DFT results

Q: What does r²SCAN give for Rh$_{2}$Co$_{3}$ (space group Fmmm, No. 69) (at 5 GPa)?
A: The density of states within about 0.2 eV of the Fermi level is 1.115 states/eV per atom, the spin polarisation near the Fermi level is -50.19 % and the largest spin moment on one atom is 2.047 μB.

Q: What does MACE-MPA-0 (machine-learned potential) give for W2Ir3Ru3 (space group P-3m1)?
A: The bulk modulus is 384 GPa.

Task: estimate the HSE06 result for KNbO3 (space group Pm-3m) (+1% uniaxial strain along [001], other dimensions held).
Answer: theoretical band gap 2.81 eV

Task: estimate the LAK result for CoCuAl (space group I4mm, No. 107) (+1.5% uniaxial strain along [100]).
Answer: density of states within about 0.2 eV of the Fermi level 0.430 states/eV per atom and mean Fermi velocity 4.412 10⁵ m/s

Q: What does PBEsol give for VAu$_{3}$ (space group Pm-3m, No. 221) (on the lattice of VPt3)?
A: The net moment is 0.85 μB/atom.

Q: What does rVV10 give for Al3GaGe4Se4 (space group R-3m)?
A: The energy of formation is -0.46 eV/atom.

Task: estimate the r²SCAN+SOC result for ScAuSe$_{2}$ (space group R-3m, No. 166).
Answer: theoretical smallest direct gap 1.162 eV

Task: estimate the PET-MAD-S 1.6+D3(BJ) (machine-learned potential) result for LaAg$_{2}$O$_{4}$ (space group I4$_{1}$/a, No. 88) (+0.75% biaxial strain in the (001) plane).
Answer: volume 13.7 Å³/atom

Task: estimate the PBEsol result for Hf$_{3}$FeIr$_{2}$ (space group P4/mmm, No. 123) (+2.4% biaxial strain in the (001) plane, other dimensions held) (remark: doubtful).
Answer: net moment 0.11 μB/atom

Q: What does rev-vdW-DF2 give for Mo$_{3}$VSe$_{3}$Te$_{5}$ (space group P3m1, No. 156) (at 1.5 GPa)?
A: The density of states within about 0.4 eV of the Fermi level is 0.223 states/eV per atom, the spin polarisation near the Fermi level is -16.32 % and the largest spin moment on one atom is 0.797 μB.

Task: estimate the PBEsol result for A15 Nb$_{3}$Ge (-1.5% biaxial strain in the (111) plane).
Answer: volume 16.4 Å³/atom
In the lab, unstrained Nb3Ge (Pm-3n) shows a volume of 17.25 Å³/atom (diffraction).

Task: estimate the PBEsol result for Hf$_{5}$Mn$_{4}$Cu (space group P4/mmm, No. 123) (+2.4% uniaxial strain along [110]).
Answer: lattice constant a 3.151 Å, lattice constant c 15.71 Å, density 12.52 g/cm³, mean distance to the nearest neighbour 2.671 Å, shortest distance from Mn to its first shell of neighbours 2.631 Å and longest distance from Mn to its first shell of neighbours 2.768 Å

Q: What does HSE06 give for Fe$_{4}$Pt$_{3}$Pd (space group Pmmm, No. 47)?
A: The bulk modulus is 187 GPa.

Task: estimate the Stillinger-Weber (force field) result for Cd$_{5}$ZnSSe$_{5}$ (space group P3m1, No. 156) (-2% biaxial strain in the (0001) plane).
Answer: volume 25.5 Å³/atom

Q: What does HSE06 give for InGa$_{6}$P$_{7}$ (space group I-4m2, No. 119) (-1% biaxial strain in the (110) plane)?
A: The theoretical smallest direct gap is 2.134 eV, the energy relative to the unstrained cell is 1.967 meV/atom and the mean in-plane stress, positive in tension is -1.463 GPa.

Task: estimate the r²SCAN result for MnFe$_{4}$Pt$_{3}$Pd$_{4}$ (space group Pmmm, No. 47) (on the lattice of MnFe4Pt3Ni4).
Answer: mean distance to the nearest neighbour 2.583 Å and mean distance from the Pd site to its 12 nearest neighbours 2.626 Å